According to PBE+D4, B1 lithium chloride (+3% equibiaxial strain in (110)) has a V/N of 17 A^3/atom. Measurements on unstrained LiCl (Fm-3m) find a volume of 17.00 Å³/atom (diffraction).
According to DFT-LDA, tetragonal tin tungsten oxide SnWO5 in #107 has a V/N of 18 A^3/atom.